Simulation summary

Within HSE, a (101)-oriented surface of S1 Si1 Y2 (No. 141) (film thickness 10.1 Å) (remark: doubtful: it includes the strain energy of another functional's geometry) is found to have a surface energy of 1.29 J/m2.
A (010)-oriented surface of Cs1 O3 V1 (No. 57) (film thickness 12.1 Å) was studied in HSE, where its calculated smallest direct gap equals 4.571 eV.
The V(S) (q = 0) defect (next to 3 Sn) in Pt1 S2 Se4 Sn2 (No. 156) (relative to the pure elements, supercell of 36 atoms) was studied in r²SCAN (remark: doubtful: it includes the strain energy of another functional's geometry), where its formation energy equals 1.71 eV.
S4 Sn1 W1 (No. 8) was studied in rVV10, where its density of states within about 0.4 eV of the Fermi level equals 0.386 states/eV per atom.
Within MACE-MPA-0 (machine-learned potential), Al2 Pt1 Sr1 (No. 166) is found to have a volume of 23.5 Å³/atom.
Within MACE-MPA-0 (machine-learned potential), Al6 Nb1 Pt2 W3 (No. 160) is found to have a highest zone-centre vibration of the computed cell of 386.7 cm⁻¹ and an energy of mixing from W2PtAl3 and Nb2PtAl3 in the R-3m structure of 2.678 meV/atom.
Fe2 Pd4 S1 Se3 (No. 8) was studied in r²SCAN (remark: doubtful: it includes the strain energy of another functional's geometry), where its formation energy equals -0.20 eV/atom.
Within GGA-PBEsol, a (100)-oriented surface of Se2 Zr1 (No. 29) (film thickness 10.0 Å) is found to have an electron affinity of 3.31 eV. Experimentally, Se2 Zr1 (P-3m1) has an electron affinity of 5.02 eV ((001) face, photoemission threshold minus known band gap).
Within r²SCAN, the In(Ga) defect in Al5 Ga1 (No. 187) (1 out of 4) is found to have a density of states within about 0.4 eV of the Fermi level of 0.354 states/eV per atom.
Within r²SCAN, a (100)-oriented surface of Mg1 Rh1 Zr1 (No. 129) (film thickness 13.0 Å) is found to have a surface energy of 1.88 J/m2.
Within SevenNet-l3i5 (machine-learned potential), a (100)-oriented surface of Fe2 La1 N1 P1 (No. 63) (film thickness 5.6 Å) is found to have a surface energy of 1.30 J/m2.
Within PBEsol+D3(BJ), the Cl(Se) defect in Cd3 S2 Se1 (No. 43) (1 out of 4) (remark: doubtful: it includes the strain energy of another functional's geometry) is found to have a substitution energy of 0.36 eV.
The V(Sn) (q = 0) defect in Ca1 Cu3 O12 Sn4 (No. 204) (relative to the pure elements, supercell of 40 atoms) was studied in OFR2 (remark: doubtful: it includes the strain energy of another functional's geometry), where its formation energy equals 6.59 eV.
Within r²SCAN, the Ag(i) (q = 0) defect in Ag2 Ba5 Sn1 (No. 69) (supercell size: 32 atoms) is found to have a density of states within about 0.4 eV of the Fermi level of 0.852 states/eV per atom.
Ag4 Au1 (No. 166) was studied in r²SCAN, where its lattice constant a equals 2.888 Å, its lattice constant c equals 35.94 Å, its density equals 12.06 g/cm³, its mean distance to the nearest neighbour equals 2.888 Å and its shortest distance between two atoms equals 2.888 Å.
Within GGA-PBEsol, Zr substituting for Nb in Sr2NbO4 (I4/mmm) (1 in 5) is found to have a substitution energy of -2.06 eV.
Within HSE, the (101) surface of CaWO4 (I41/a) (14.2 Å film) is found to have a calculated band gap of 5.92 eV.
Within rVV10, PdNb2Se2S4 (C2/m) is found to have a density of states within about 0.4 eV of the Fermi level of 0.187 states/eV per atom and an energy of mixing from PdNb2S6 and PdNb2Se6 in the C2/m structure of -9.559 meV/atom.
Within r²SCAN+rVV10, Ni1 O4 Rb4 (No. 12) is found to have a largest spin moment on one atom of 1.029 μB.
Within GGA-PBEsol, the Lu(Bi) defect in rhombohedral Bi2Se3 (1 out of 14) is found to have a calculated widest gap near the Fermi level of 0.497 eV and a calculated gap between filled and empty levels of 0.497 eV. In the lab, undoped Bi2Se3 (tetradymite, R-3m) shows a band gap of 0.27 eV (298 K).
The Zn(Si) defect (site 2 of 3) in La2 Pt3 Si4 V1 (No. 115) (1 out of 16) was studied in r²SCAN, where its lattice constant a equals 4.265 Å, its lattice constant c equals 10.16 Å, its mean distance from the doped site to its 4 nearest neighbours equals 2.546 Å and its change in volume per atom equals 0.278 %.
Within r²SCAN+rVV10, a (100)-oriented surface of Fe1 O6 Pb2 Ta1 (No. 87) (film thickness 11.2 Å) (remark: not the ground state) is found to have an electron affinity of 4.36 eV.
The F(i) (q = 0) defect in Ba1 F6 Ga1 Na1 (No. 149) (supercell size: 27 atoms) was studied in RS-DDH, where its calculated gap between filled and empty levels equals 7.330 eV, its net spin moment of the cell equals 1 μB and its largest spin moment on one atom equals 0.708 μB.
Within WC, the Pt(Co) defect (site 10 of 10) in Co5 Cu2 (No. 156) (10% Pt-doped) is found to have a density of states within about 0.4 eV of the Fermi level of 0.809 states/eV per atom, a spin polarisation near the Fermi level of -43.88 %, a net spin moment of the cell of 14.14 μB and a largest spin moment on one atom of 1.652 μB.